## Al2 Ga1 Zr1 in No. 139
DFT-PBEsol results
elastic stiffness coefficient c<sub>13</sub>: 45.39 GPa
elastic stiffness coefficient c<sub>33</sub>: 212.6 GPa
elastic stiffness coefficient c<sub>44</sub>: 88.20 GPa
directionally averaged bare plasma frequency: 4.741 eV
free-carrier plasma energy in the ab plane: 4.906 eV
Drude plasma frequency for light polarized along c: 4.392 eV

## Ba2 I2 Mg1 O2 in No. 139
DFT-PBEsol results
elastic stiffness coefficient c<sub>13</sub>: 12.02 GPa
elastic stiffness coefficient c<sub>33</sub>: 14.56 GPa
elastic stiffness coefficient c<sub>44</sub>: 12.24 GPa
Voigt-Reuss-Hill Poisson ratio ν<sub>VRH</sub>: 0.194
isotropic aggregate V<sub>P</sub>: 2.994 km s⁻¹
S-wave velocity of the polycrystalline material: 1.845 km s⁻¹

## Ga1 In1 Li2 Te4 in No. 82
DFT-PBEsol results
elastic stiffness coefficient c<sub>13</sub>: 24.14 GPa
elastic stiffness coefficient c<sub>33</sub>: 40.04 GPa
elastic stiffness coefficient c<sub>44</sub>: 16.37 GPa
Voigt-Reuss-Hill Poisson ratio ν<sub>VRH</sub>: 0.319
isotropic aggregate V<sub>P</sub>: 2.993 km s⁻¹
S-wave velocity of the polycrystalline material: 1.543 km s⁻¹

## SrAg2Al in R3m
DFT-PBEsol results
elastic stiffness coefficient c<sub>13</sub>: 21.91 GPa
elastic stiffness coefficient c<sub>33</sub>: 61.49 GPa
elastic stiffness coefficient c<sub>44</sub>: 6.14 GPa
directionally averaged bare plasma frequency: 5.711 eV
free-carrier plasma energy in the ab plane: 6.757 eV
Drude plasma frequency for light polarized along c: 2.555 eV

## C5 P4 in No. 161
rVV10 results
elastic stiffness coefficient c<sub>13</sub>: 4.58 GPa
elastic stiffness coefficient c<sub>33</sub>: 19.15 GPa
elastic stiffness coefficient c<sub>44</sub>: 5.58 GPa
Voigt-Reuss-Hill Poisson ratio ν<sub>VRH</sub>: 0.310

## Ag1 Cu2 Se4 V1 in No. 111
DFT-PBEsol results
elastic stiffness coefficient c<sub>13</sub>: 17.21 GPa
elastic stiffness coefficient c<sub>33</sub>: 63.39 GPa
elastic stiffness coefficient c<sub>44</sub>: 11.92 GPa
Voigt-Reuss-Hill Poisson ratio ν<sub>VRH</sub>: 0.283
isotropic aggregate V<sub>P</sub>: 3.272 km s⁻¹
S-wave velocity of the polycrystalline material: 1.799 km s⁻¹

## Ga2 Ge1 Mn2 in No. 164
DFT-PBEsol results
elastic stiffness coefficient c<sub>13</sub>: 44.01 GPa
elastic stiffness coefficient c<sub>33</sub>: 281.4 GPa
elastic stiffness coefficient c<sub>44</sub>: 56.76 GPa
maximum local spin moment: 1.919 μ_B
Voigt-Reuss-Hill Poisson ratio ν<sub>VRH</sub>: 0.286
isotropic aggregate V<sub>P</sub>: 5.240 km s⁻¹

## BaIrNiCu in R3m
DFT-HSE06 results
elastic stiffness coefficient c<sub>13</sub>: 22.95 GPa
elastic stiffness coefficient c<sub>33</sub>: 127.3 GPa
elastic stiffness coefficient c<sub>44</sub>: 8.47 GPa
Voigt-Reuss-Hill Poisson ratio ν<sub>VRH</sub>: 0.336

## In3GaAlP5 in R3m
DFT-PBEsol results
elastic stiffness coefficient c<sub>13</sub>: 40.85 GPa
elastic stiffness coefficient c<sub>33</sub>: 143.8 GPa
elastic stiffness coefficient c<sub>44</sub>: 32.49 GPa
Voigt-Reuss-Hill Poisson ratio ν<sub>VRH</sub>: 0.282
Vickers hardness (empirical model): 5.606 GPa
isotropic aggregate V<sub>P</sub>: 5.370 km s⁻¹

## Ag1 Cu1 Sr2 in No. 123
DFT-HSE06 results
elastic stiffness coefficient c<sub>13</sub>: 15.05 GPa
elastic stiffness coefficient c<sub>33</sub>: 44.49 GPa
elastic stiffness coefficient c<sub>44</sub>: 12.86 GPa
Voigt-Reuss-Hill Poisson ratio ν<sub>VRH</sub>: 0.264
isotropic aggregate V<sub>P</sub>: 3.015 km s⁻¹
S-wave velocity of the polycrystalline material: 1.707 km s⁻¹

## CoIn2 in P4/mmm
DFT-PBEsol results
elastic stiffness coefficient c<sub>13</sub>: 65.52 GPa
elastic stiffness coefficient c<sub>33</sub>: 224.2 GPa
elastic stiffness coefficient c<sub>44</sub>: 42.90 GPa
Voigt-Reuss-Hill Poisson ratio ν<sub>VRH</sub>: 0.281
isotropic aggregate V<sub>P</sub>: 4.528 km s⁻¹
S-wave velocity of the polycrystalline material: 2.497 km s⁻¹

## Au1 C1 Mo2 in No. 166
DFT-PBEsol results
elastic stiffness coefficient c<sub>13</sub>: 186.8 GPa
elastic stiffness coefficient c<sub>33</sub>: 369.4 GPa
elastic stiffness coefficient c<sub>44</sub>: 99.92 GPa
directionally averaged bare plasma frequency: 4.854 eV
free-carrier plasma energy in the ab plane: 4.722 eV
Drude plasma frequency for light polarized along c: 5.108 eV

## δ′-NbN in P63/mmc
DFT-r2SCAN results
elastic stiffness coefficient c<sub>13</sub>: 164.3 GPa
elastic stiffness coefficient c<sub>33</sub>: 665.7 GPa
elastic stiffness coefficient c<sub>44</sub>: 210.9 GPa
Voigt-Reuss-Hill Poisson ratio ν<sub>VRH</sub>: 0.237
isotropic aggregate V<sub>P</sub>: 8.613 km s⁻¹
S-wave velocity of the polycrystalline material: 5.054 km s⁻¹
measured: NbN (hexagonal epsilon-NbN, P63/mmc): Poisson's ratio = 0.272 (ceramic, 300 K, ultrasonic interferometry), longitudinal speed of sound = 8.77 km/s (ceramic, 300 K, ultrasonic interferometry), transverse speed of sound = 4.91 km/s (ceramic, 300 K, ultrasonic interferometry)

## Pd2 Pt1 Sc1 in No. 123
DFT-HSE06 results
elastic stiffness coefficient c<sub>13</sub>: 131.5 GPa
elastic stiffness coefficient c<sub>33</sub>: 236.4 GPa
elastic stiffness coefficient c<sub>44</sub>: 97.80 GPa
Voigt-Reuss-Hill Poisson ratio ν<sub>VRH</sub>: 0.311
isotropic aggregate V<sub>P</sub>: 4.743 km s⁻¹
S-wave velocity of the polycrystalline material: 2.483 km s⁻¹

## Ag6 F8 Sr1 in No. 148
DFT-r2SCAN results
remark: doubtful: it relaxed to a cell whose proportions differ from the given one's by over 8%
elastic stiffness coefficient c<sub>13</sub>: 59.39 GPa
elastic stiffness coefficient c<sub>33</sub>: 61.51 GPa
elastic stiffness coefficient c<sub>44</sub>: 17.35 GPa
Voigt-Reuss-Hill Poisson ratio ν<sub>VRH</sub>: 0.448
isotropic aggregate V<sub>P</sub>: 3.344 km s⁻¹
S-wave velocity of the polycrystalline material: 1.025 km s⁻¹

## BeCdSn2As4 in I-4
DFT-r2SCAN results
elastic stiffness coefficient c<sub>13</sub>: 45.84 GPa
elastic stiffness coefficient c<sub>33</sub>: 95.78 GPa
elastic stiffness coefficient c<sub>44</sub>: 44.14 GPa
Voigt-Reuss-Hill Poisson ratio ν<sub>VRH</sub>: 0.266
isotropic aggregate V<sub>P</sub>: 4.441 km s⁻¹
S-wave velocity of the polycrystalline material: 2.509 km s⁻¹

## Rb2PbSe2O8 in R-3m
DFT-PBEsol results
elastic stiffness coefficient c<sub>13</sub>: 22.83 GPa
elastic stiffness coefficient c<sub>33</sub>: 66.64 GPa
elastic stiffness coefficient c<sub>44</sub>: 18.05 GPa
Voigt-Reuss-Hill Poisson ratio ν<sub>VRH</sub>: 0.305
isotropic aggregate V<sub>P</sub>: 3.430 km s⁻¹
S-wave velocity of the polycrystalline material: 1.817 km s⁻¹

## Ag1 Br6 Na1 Sn2 in No. 146
DFT-PBEsol results
elastic stiffness coefficient c<sub>13</sub>: 18.80 GPa
elastic stiffness coefficient c<sub>33</sub>: 26.65 GPa
elastic stiffness coefficient c<sub>44</sub>: 5.80 GPa
Voigt-Reuss-Hill Poisson ratio ν<sub>VRH</sub>: 0.414
isotropic aggregate V<sub>P</sub>: 2.426 km s⁻¹
S-wave velocity of the polycrystalline material: 0.927 km s⁻¹

## As3 B3 Bi1 Ga1 in No. 156
DFT-HSE06 results
elastic stiffness coefficient c<sub>13</sub>: 29.92 GPa
elastic stiffness coefficient c<sub>33</sub>: 274.3 GPa
elastic stiffness coefficient c<sub>44</sub>: 68.26 GPa
Voigt-Reuss-Hill Poisson ratio ν<sub>VRH</sub>: 0.179
isotropic aggregate V<sub>P</sub>: 5.764 km s⁻¹
S-wave velocity of the polycrystalline material: 3.606 km s⁻¹

## Ag1 Ti1 Zr1 in No. 107
DFT-PBEsol results
elastic stiffness coefficient c<sub>13</sub>: 107.2 GPa
elastic stiffness coefficient c<sub>33</sub>: 151.2 GPa
elastic stiffness coefficient c<sub>44</sub>: 72.59 GPa
Voigt-Reuss-Hill Poisson ratio ν<sub>VRH</sub>: 0.328
isotropic aggregate V<sub>P</sub>: 4.930 km s⁻¹
S-wave velocity of the polycrystalline material: 2.495 km s⁻¹

## HfPdCu in I4mm
DFT-PBEsol results
elastic stiffness coefficient c<sub>13</sub>: 121.2 GPa
elastic stiffness coefficient c<sub>33</sub>: 310.0 GPa
elastic stiffness coefficient c<sub>44</sub>: 68.23 GPa
directionally averaged bare plasma frequency: 4.385 eV
free-carrier plasma energy in the ab plane: 4.629 eV
Drude plasma frequency for light polarized along c: 3.850 eV

## HfIn2Sn in I-4m2
HISS results
elastic stiffness coefficient c<sub>13</sub>: 56.58 GPa
elastic stiffness coefficient c<sub>33</sub>: 147.2 GPa
elastic stiffness coefficient c<sub>44</sub>: 29.62 GPa
Voigt-Reuss-Hill Poisson ratio ν<sub>VRH</sub>: 0.316
isotropic aggregate V<sub>P</sub>: 3.718 km s⁻¹
S-wave velocity of the polycrystalline material: 1.927 km s⁻¹

## As2 Ba2 O1 Sr2 in No. 139
DFT-PBEsol results
elastic stiffness coefficient c<sub>13</sub>: 22.99 GPa
elastic stiffness coefficient c<sub>33</sub>: 86.73 GPa
elastic stiffness coefficient c<sub>44</sub>: 22.03 GPa
Voigt-Reuss-Hill Poisson ratio ν<sub>VRH</sub>: 0.241
isotropic aggregate V<sub>P</sub>: 4.144 km s⁻¹
S-wave velocity of the polycrystalline material: 2.421 km s⁻¹

## Ni1 Ti2 Zr1 in No. 123
DFT-HSE06 results
elastic stiffness coefficient c<sub>13</sub>: 93.89 GPa
elastic stiffness coefficient c<sub>33</sub>: 174.5 GPa
elastic stiffness coefficient c<sub>44</sub>: 59.71 GPa
Voigt-Reuss-Hill Poisson ratio ν<sub>VRH</sub>: 0.304
isotropic aggregate V<sub>P</sub>: 5.777 km s⁻¹
S-wave velocity of the polycrystalline material: 3.068 km s⁻¹

## Co2 P2 Zr1 in No. 139
DFT-PBEsol results
elastic stiffness coefficient c<sub>13</sub>: 157.0 GPa
elastic stiffness coefficient c<sub>33</sub>: 358.9 GPa
elastic stiffness coefficient c<sub>44</sub>: 106.1 GPa
maximum local spin moment: 0.488 μ_B
Voigt-Reuss-Hill Poisson ratio ν<sub>VRH</sub>: 0.279
isotropic aggregate V<sub>P</sub>: 7.093 km s⁻¹

## S2 Sc1 Tl1 in No. 166
DFT-PBEsol results
elastic stiffness coefficient c<sub>13</sub>: 36.50 GPa
elastic stiffness coefficient c<sub>33</sub>: 110.9 GPa
elastic stiffness coefficient c<sub>44</sub>: 34.07 GPa
Voigt-Reuss-Hill Poisson ratio ν<sub>VRH</sub>: 0.258
isotropic aggregate V<sub>P</sub>: 4.181 km s⁻¹
S-wave velocity of the polycrystalline material: 2.387 km s⁻¹

## InAl2P2N in I-4m2
DFT (LDA) results
elastic stiffness coefficient c<sub>13</sub>: 78.18 GPa
elastic stiffness coefficient c<sub>33</sub>: 115.9 GPa
elastic stiffness coefficient c<sub>44</sub>: 54.22 GPa
Voigt-Reuss-Hill Poisson ratio ν<sub>VRH</sub>: 0.297
Vickers hardness (empirical model): 7.161 GPa
isotropic aggregate V<sub>P</sub>: 6.484 km s⁻¹

## S1 Te1 V1 in No. 156
r²SCAN+D3(BJ) results
elastic stiffness coefficient c<sub>13</sub>: 10.59 GPa
elastic stiffness coefficient c<sub>33</sub>: 34.97 GPa
elastic stiffness coefficient c<sub>44</sub>: 7.95 GPa
maximum local spin moment: 1.491 μ_B
Voigt-Reuss-Hill Poisson ratio ν<sub>VRH</sub>: 0.368

## HgZn4Te5 in R3m
DFT-PBEsol results
elastic stiffness coefficient c<sub>13</sub>: 29.48 GPa
elastic stiffness coefficient c<sub>33</sub>: 89.28 GPa
elastic stiffness coefficient c<sub>44</sub>: 18.77 GPa
Voigt-Reuss-Hill Poisson ratio ν<sub>VRH</sub>: 0.307
isotropic aggregate V<sub>P</sub>: 3.492 km s⁻¹
S-wave velocity of the polycrystalline material: 1.842 km s⁻¹

## C1 Ge1 Zr2 in No. 160
DFT-HSE06 results
elastic stiffness coefficient c<sub>13</sub>: 86.94 GPa
elastic stiffness coefficient c<sub>33</sub>: 283.3 GPa
elastic stiffness coefficient c<sub>44</sub>: 95.59 GPa
Voigt-Reuss-Hill Poisson ratio ν<sub>VRH</sub>: 0.232
isotropic aggregate V<sub>P</sub>: 6.431 km s⁻¹
S-wave velocity of the polycrystalline material: 3.799 km s⁻¹

## Al2 As2 In1 Sb1 in No. 156
PBEsol+D3(BJ) results
elastic stiffness coefficient c<sub>13</sub>: 37.10 GPa
elastic stiffness coefficient c<sub>33</sub>: 121.3 GPa
elastic stiffness coefficient c<sub>44</sub>: 26.53 GPa
Voigt-Reuss-Hill Poisson ratio ν<sub>VRH</sub>: 0.293
Vickers hardness (empirical model): 4.663 GPa
isotropic aggregate V<sub>P</sub>: 4.728 km s⁻¹

## Cd1 Te1 in No. 194
DFT-PBEsol results
elastic stiffness coefficient c<sub>13</sub>: 43.56 GPa
elastic stiffness coefficient c<sub>33</sub>: 91.63 GPa
elastic stiffness coefficient c<sub>44</sub>: 9.11 GPa
Voigt-Reuss-Hill Poisson ratio ν<sub>VRH</sub>: 0.405
isotropic aggregate V<sub>P</sub>: 3.115 km s⁻¹
S-wave velocity of the polycrystalline material: 1.244 km s⁻¹
measured: Cd1 Te1 (F-43m): longitudinal speed of sound = 3.08 km/s; Cd1 Te1 (zincblende, F-43m): Poisson's ratio = 0.41, transverse speed of sound = 1.7 km/s (300 K)